Compound & Space group & System & Theory & Remark & V/N [Å³ per atom] & expt. \\
\hline
Ag6AlBi & Pmm2 & uniaxial strain ε = +0.75% along [010] & PBE & - & 19.3 & - \\
BiSbTe3 & Pmc2_1 & (001)-plane biaxial strain: +0.8% & PET-OMAD-S+D3(BJ) (machine-learned potential) & - & 30.3 & - \\
IrCu & P-6m2 & - & PET-MAD-S 1.6 (machine-learned potential) & - & 13.2 & - \\
Al6N5As & P3m1 & - & PET-MAD-S 1.6 (machine-learned potential) & - & 12.2 & - \\
AlMoN2 & P-3m1 & at 6 GPa & PBEsol & - & 8.9 & - \\
LiMgPtSn & F-43m & - & PBEsol & - & 16.5 & volume 16.36 Å³/atom (diffraction) \\
In3Ga & Cmmm & at 4 GPa & r2SCAN & - & 22.5 & - \\
NbMo3O8 & C2/m & - & PBEsol & - & 11.0 & - \\
HfTi3AlN3 & P-3m1 & - & PBE & - & 12.1 & - \\
Sn2Si4C3Ge3 & Cm & +2.4% biaxial strain in the (010) plane & PET-OMat-S (machine-learned potential) & - & 17.8 & - \\
RuSi2 & Fm-3m & - & LDA & - & 14.7 & - \\
LaTe & P63mc & - & LDA & doubtful: it relaxed to a cell whose proportions differ from the given one's by over 8% & 39.8 & LaTe (Fm-3m): volume 33.32 Å³/atom (diffraction) \\
CrO3 (chromium trioxide) & Ama2 & - & r2SCAN+D3(BJ) & - & 13.9 & volume 14.71 Å³/atom (diffraction) \\
LaYV2O6 & P-3m1 & ferromagnetic (0001) planes stacked antiferromagnetically & PBEsol & - & 13.0 & - \\
Mn2SSe & P-6m2 & uniaxial strain ε = +2% along [1-100] & SevenNet-l3i5 (machine-learned potential) & doubtful: it relaxed to a cell whose proportions differ from the given one's by over 8% & 18.2 & - \\
AlB2As3 & P-3m1 & at 1.5 GPa & PET-OMAD-S+D3(BJ) (machine-learned potential) & - & 15.2 & - \\
PbTaTe3 & P6_3/mmc & at 1 GPa & SevenNet-0 (machine-learned potential) & doubtful: it relaxed to a cell whose proportions differ from the given one's by over 8% & 29.5 & - \\
WMoSe4 & P-6m2 & (0001)-plane biaxial strain: +1% & PET-OMat-S+D3(BJ) (machine-learned potential) & - & 20.2 & - \\
Al2B4N5P & P-3m1 & - & PBE+D3(BJ) & - & 11.2 & - \\
otavite (cadmium carbonate) & - & - & PBEsol+D3(BJ)-ATM & - & 11.3 & volume 11.39 Å³/atom (diffraction) \\
WMo & Cmmm & uniaxial strain ε = +0.5% along [001] & PBE & - & 16.1 & - \\
PbMg3S4 & R3m & at 4.5 GPa & PET-MAD-S 1.6+D3(BJ) (machine-learned potential) & - & 23.1 & - \\
CePtSi2 & Cmcm & - & CHGNet 0.3.0 (machine-learned potential) & - & 18.7 & volume 18.99 Å³/atom (diffraction) \\
Mo4S5Te3 & Pm & uniaxial strain ε = +1% along [010] & PET-MAD-S 1.6+D3(BJ) (machine-learned potential) & - & 20.8 & - \\